{"compound": "BaHfO8P2", "space_group": "C2/m, #12", "method": "HSE", "calculated smallest direct gap [eV]": 6.832}
{"compound": "bismuth trifluoride (BiF3)", "space_group": "Cmcm, #63", "method": "rVV10", "calculated smallest direct gap [eV]": 4.745}
{"compound": "barium monoferrite (BaFe2S4)", "method": "PBEsol+SOC", "calculated smallest direct gap [eV]": 0.776}
{"compound": "Sb2Se5Sn", "space_group": "P1, #1", "system": "-2.4% biaxial strain in (001), no Poisson relaxation", "method": "evGW@r2SCAN", "calculated smallest direct gap [eV]": 2.605}
{"compound": "ScInAlN3", "space_group": "P3m1", "system": "at 2 GPa", "method": "r²SCAN", "calculated smallest direct gap [eV]": 2.677}
{"compound": "Cl6GeRbSc", "space_group": "P312, #149", "system": "-2.25% biaxial strain in (10-10), no Poisson relaxation", "method": "evGW0@r2SCAN", "calculated smallest direct gap [eV]": 6.385}
{"compound": "Cs3H4KPt2", "space_group": "P-4m2, #115", "method": "HSE", "calculated smallest direct gap [eV]": 2.606}
{"compound": "LiZn2AlSe4", "space_group": "I-42m", "method": "HISS", "calculated smallest direct gap [eV]": 3.576, "hole effective mass (harmonic mean over directions) [mₑ]": 0.540, "modulus of rigidity (Hill average) [GPa]": 26.38, "Young's modulus E in the Hill approximation [GPa]": 68.27, "single-crystal elastic constant C11 [GPa]": 77.34, "single-crystal elastic constant C12 [GPa]": 41.35}
{"compound": "Cs2BaCl2Br2", "space_group": "I4/mmm", "method": "mBEEF", "calculated smallest direct gap [eV]": 5.020}
{"compound": "cadmium metastannate (CdSnO3)", "space_group": "R-3c, #167", "method": "DD-r2SCANH", "calculated smallest direct gap [eV]": 3.414, "measured": "CdSnO3 (Pnma): optical gap = 3.0 eV (at an unstated temperature)"}
{"compound": "GeO8Sn3", "space_group": "R-3, #148", "method": "HSE", "calculated smallest direct gap [eV]": 2.728}
{"compound": "CaZnHf2O6", "space_group": "Imm2", "method": "DD-PBE0", "calculated smallest direct gap [eV]": 5.561}
{"compound": "AgAlS2", "space_group": "P3m1", "system": "+1.5% biaxial strain in the (0001) plane", "method": "PBEsol+D3(BJ)", "calculated smallest direct gap [eV]": 1.799, "measured": "unstrained AgAlS2 (I-42d): band gap = 3.13 eV (single crystal, room-temperature gap)"}
{"compound": "KAlO2", "space_group": "Pna21", "system": "on the lattice of AgAlO2", "method": "HSE", "calculated smallest direct gap [eV]": 6.228}
{"compound": "CuGa2AsS2", "space_group": "I-4m2", "system": "+2% uniaxial strain along [100]", "method": "HISS", "calculated smallest direct gap [eV]": 1.567, "elastic strain energy [meV atom⁻¹]": 3.043, "σ (uniaxial, tension positive) [GPa]": 2.425}
{"compound": "zircon-type ScVO4", "space_group": "I41/amd", "method": "PBEsol+SOC", "calculated smallest direct gap [eV]": 2.596, "measured": "optical gap = 3.49 eV (77 K, lowest band of the luminescence excitation spectrum)"}
{"compound": "CGe2Si5", "space_group": "I-42m", "method": "WC", "remark": "doubtful: the gap is so narrow that the bands may be crossed or inverted", "calculated smallest direct gap [eV]": 0.217}
{"compound": "calcium nitride (Ca3N2)", "space_group": "R-3c, #167", "method": "GGA-PBEsol", "calculated smallest direct gap [eV]": 1.004, "measured": "Ca3N2 (α, anti-bixbyite, Ia-3): band gap = 1.55 eV"}
{"compound": "wurtzite zinc telluride", "system": "(10-10) biaxial strain, ε = -0.75%", "method": "r²SCAN", "calculated smallest direct gap [eV]": 1.864, "measured": "ZnTe (P63mc): band gap = 2.3 eV (nanostructure, micro-photoluminescence of single nanowires at room temperature)"}
{"compound": "Ag2HgSnS3Te", "space_group": "Cm", "method": "HSE", "calculated smallest direct gap [eV]": 0.674}
{"compound": "Cd3Mg3Se2Te4", "space_group": "P3m1, #156", "system": "(0001) biaxial strain, ε = +1%", "method": "DFT-LDA", "remark": "doubtful: the cell may not be fully relaxed", "calculated smallest direct gap [eV]": 0.818}
{"compound": "Cd3HgSe4", "space_group": "I-42m, #121", "method": "TASK", "calculated smallest direct gap [eV]": 1.358}
{"compound": "Al2N5Sc3", "space_group": "R-3m, #166", "method": "SCAN0", "calculated smallest direct gap [eV]": 3.805}
{"compound": "HfO8Ti3", "space_group": "Pm, #6", "method": "r2SCAN50", "calculated smallest direct gap [eV]": 8.408}
{"compound": "wurtzite beryllium telluride", "system": "under 4 GPa pressure", "method": "GGA-PBEsol", "calculated smallest direct gap [eV]": 2.871, "measured": "BeTe (F-43m) at ambient pressure: smallest direct gap = 4.2 eV"}
{"compound": "Ag2AsCl6K", "space_group": "R-3, #148", "method": "HSE", "calculated smallest direct gap [eV]": 4.370}
{"compound": "anatase TiO2", "space_group": "I41/amd", "system": "+3% shear strain between [100] and [001]", "method": "HSE", "calculated smallest direct gap [eV]": 3.988, "measured": "unstrained TiO2 (anatase, I41/amd): smallest direct gap = 3.5 eV"}
{"compound": "CaB2Se4", "space_group": "Cccm", "method": "HISS+SOC", "calculated smallest direct gap [eV]": 2.741}
{"compound": "MgTe4Zn3", "space_group": "P-43m, #215", "method": "HSE", "calculated smallest direct gap [eV]": 2.257, "measured": "MgTe4Zn3 (alloy, F-43m): band gap = 2.4 eV (UV-vis-NIR transmittance)"}
{"compound": "Mg3Ga2O6", "space_group": "R3m", "system": "-2.4% biaxial strain in the (0001) plane, other dimensions held", "method": "r2SCANh", "calculated smallest direct gap [eV]": 4.628}
{"compound": "ScGa6AlN8", "space_group": "P-42m", "method": "r²SCAN", "calculated smallest direct gap [eV]": 2.872}
{"compound": "BaCaTe2", "space_group": "P4/mmm", "system": "on the lattice of SrCaTe2", "method": "HSE", "calculated smallest direct gap [eV]": 2.057}